Simulation summary

When PbSnZn2Te4 (C2/m) is calculated with DFT-HSE06, the formation energy from the elements is -0.30 eV atom⁻¹.
We ran r2SCAN+SOC on rhombohedral ordered HgSe0.8Te0.2 (R3m) (in the Cd5Se4Te lattice) and found that its computed band-gap energy is 0.00 eV.
When rhombohedral Au2GeSb (R3m) is calculated with rev-vdW-DF2, the volume per atom is 22.0 Å³/atom.
When monoclinic Cs3RbAu2P2 (Pm) (-3% biaxial strain parallel to (001)) is calculated with DFT-PBEsol, the computed direct band gap is 0.657 eV.
We ran MS-PBEl on Mo6BGe2 (P-31m) and found that its formation energy from the elements is 0.24 eV atom⁻¹.
When tetragonal Ag2CaSnS4 (I-42m) is calculated with DFT-PBEsol, the frequency of the lowest Γ-point optical mode (negative values denote imaginary frequencies) is 33.79 1/cm.
When Sr8RuRh3 (Pm-3m) is calculated with MACE-MPA-0 (machine-learned potential), the longitudinal sound velocity vl (polycrystalline) is 2.956 km/s, the transverse acoustic velocity vT in polycrystalline form is 1.502 km/s and the Debye temperature from elastic constants is 155.2 K.
We ran DFT-r2SCAN on Sc4AlN5 (Immm) and found that its formation energy from the elements is -1.99 eV atom⁻¹.
When rhombohedral Ag2PbGeCl6 (R3) is calculated with B3PW91, the computed band-gap energy is 4.61 eV.
When Zr2TiCo6Ge3 (Immm) is calculated with PET-OMat-S (machine-learned potential), the modulus of rigidity (Hill average) is 53.48 GPa, the polycrystalline Young's modulus (Hill) is 144.9 GPa, the highest zone-center phonon frequency of the computed cell is 259.3 1/cm, the ΔE_mix vs. Fm-3m TiCo2Ge and Fm-3m ZrCo2Ge is 4.768 meV/atom, the Voigt-Reuss-Hill Poisson ratio ν_VRH is 0.355 and the longitudinal sound velocity vl (polycrystalline) is 5.373 km/s.
We ran DFT-HSE06 on cubic AuCu (Pm-3m) and found that its formation energy from the elements is -0.07 eV atom⁻¹. As measured, AuCu (AuCu I, P4/mmm) has a formation enthalpy of -0.0929 eV/atom (298 K).
When AgAlS2 (R-3m) (-1% biaxial strain in the (0001) plane) is calculated with rev-vdW-DF2, the computed direct band gap is 1.916 eV. Experimentally, unstrained AgAlS2 (I-42d) has a band gap of 3.13 eV (single crystal, room-temperature gap).
We ran DFT-HSE06 on monoclinic LaSeO3F (P2_1/m) and found that its unit cell dimension a is 4.695 Å, its unit-cell edge length b is 7.396 Å, its length of lattice vector c is 6.828 Å, its ρ is 4.017 g/cm^3, its ⟨dNN⟩ is 1.903 Å and its β (conventional cell) is 96.55 deg.
When tetragonal Pb2ClF5 (I4mm) is calculated with DFT (LDA), the formation energy from the elements is -2.07 eV atom⁻¹.
We ran r2SCAN+rVV10 on FeC2N2S2 (P-1) (remark: doubtful: the cell isn't fully relaxed) and found that its maximum site-projected spin moment is 3.319 μ_B. In the lab, FeC2N2S2 (C2/m) shows an ordered moment of 4.95 μB (for Fe, 10 K, neutron powder diffraction).
When orthorhombic arsenic selenide (Pnma) is calculated with rVV10, the computed direct band gap is 0.543 eV. Measurements on As2Se3 (phase not stated) find a smallest direct gap of 2.0 eV (single crystal, 300 K, optical absorption).
When TiCu3 (Pm-3m) is calculated with PBEsol+DMFT, the maximum PM-phase persistent d-shell moment is 0.793 μ_B, the max. d-shell μ_inst is 1.792 μ_B and the quasi-particle mass in units of the bare band mass is 1.451.
We ran DFT-PBEsol on Sr2HgO3 (R-3m) (remark: without LO-TO splitting) and found that its top zone-centre optical mode is 666 1/cm.
We ran DFT (LDA) on tetragonal Mg2AgGaSe4 (I-42m) and found that its average electron effective mass is 0.12 m₀.
When tetragonal Ta7Pt (I4/mmm) (-0.5% uniaxial strain parallel to [100]) is calculated with EAM (force field) (remark: without LO-TO splitting), the top zone-centre optical mode is 159 1/cm.
When Rb3Cd2Cl7 (I4/mmm) is calculated with HISS+SOC, the bulk modulus B0 is 25 GPa.
We ran vdW-DF on Pb3Zn2Se5 (R3m) (-1% biaxial strain in the (0001) plane) and found that its computed direct band gap is 1.051 eV.
When Cs3Au2Br (Immm) (at 4 GPa) is calculated with DFT-HSE06, the computed band-gap energy is 2.20 eV.
When trigonal MgYIr2Ga2 (P-3m1) is calculated with DFT-r2SCAN, the ρph(300 K) in the ab plane is 15.74 uOhm cm, the phonon-induced electrical resistivity in the c direction at 300 K is 85.45 uOhm cm, the electron-phonon coupling parameter is 0.281 and the electron mean free path at 300 K is 11.97 nm.
When CaZrF6 (Cmme) is calculated with DD-RSH-CAM, the computed direct band gap is 12.57 eV.
We ran HSEsol on Al5AsSb4 (R3m) and found that its computed direct band gap is 1.134 eV.
We ran DFT-r2SCAN on rhombohedral RbGaH (R-3m) and found that its formation energy from the elements is -0.22 eV atom⁻¹.
When tetragonal TiLi (P4/nmm) is calculated with HISS (remark: doubtful), the density of states within about 0.2 eV of the Fermi energy is 0.535 states/eV per atom and the ⟨vF⟩ is 3.613 10⁵ m/s.
We ran MACE-MPA-0 (machine-learned potential) on rhombohedral C3GeSi10 (R3m) and found that its formation energy from the elements is 0.31 eV atom⁻¹.
We ran DFT-PBEsol on trigonal CsNaPH (P3m1) and found that its static εr is 10.6.
When tetragonal Sc2ZrIn (P4/mmm) (+1% biaxial strain parallel to (001)) is calculated with DFT-HSE06, the frequency of the lowest Γ-point optical mode (negative values denote imaginary frequencies) is 112.6 1/cm.
When Sc2CuAgSe4 (Cm) (at 1.5 GPa) is calculated with DFT-r2SCAN (remark: doubtful), the static εr is 18.0.